DFT results

r2SCAN predicts that Ag3Ir(CN)6 (silver hexacyanoiridate) [Im-3m, no. 229] (remark: without LO-TO splitting) has a highest zone-center phonon of 2290 cm-1.
When Li3PO4 (Pmn21) is measured, the highest zone-centre phonon is 1093 cm⁻¹ (powder, infrared absorption). r2SCAN+rVV10 predicts that β-Li3PO4 [Pmn21] (remark: without LO-TO splitting) has a highest zone-center phonon of 1056 cm-1.
r2SCAN gives Bi2O3 (bismuth oxide) [C2/m, no. 12] (remark: without LO-TO splitting) a highest zone-center phonon of 488 cm-1.
r2SCAN+rVV10 predicts that KTlO [R3m, no. 160] (remark: without LO-TO splitting) has a highest zone-center phonon of 365 cm-1.
r2SCAN+rVV10 gives SiOSe [Cmc21] (remark: without LO-TO splitting) a highest zone-center phonon of 1096 cm-1.
r2SCAN predicts that ZnV2MoO9 [P4/n] (remark: without LO-TO splitting) has a highest zone-center phonon of 1045 cm-1.
HSE06 gives cubic cesium antimonide (remark: without LO-TO splitting) a highest zone-center phonon of 69 cm-1.
r2SCAN+rVV10 predicts that Hg2Zn3(CN)4Cl2 [Cm] (remark: without LO-TO splitting) has a highest zone-center phonon of 2282 cm-1.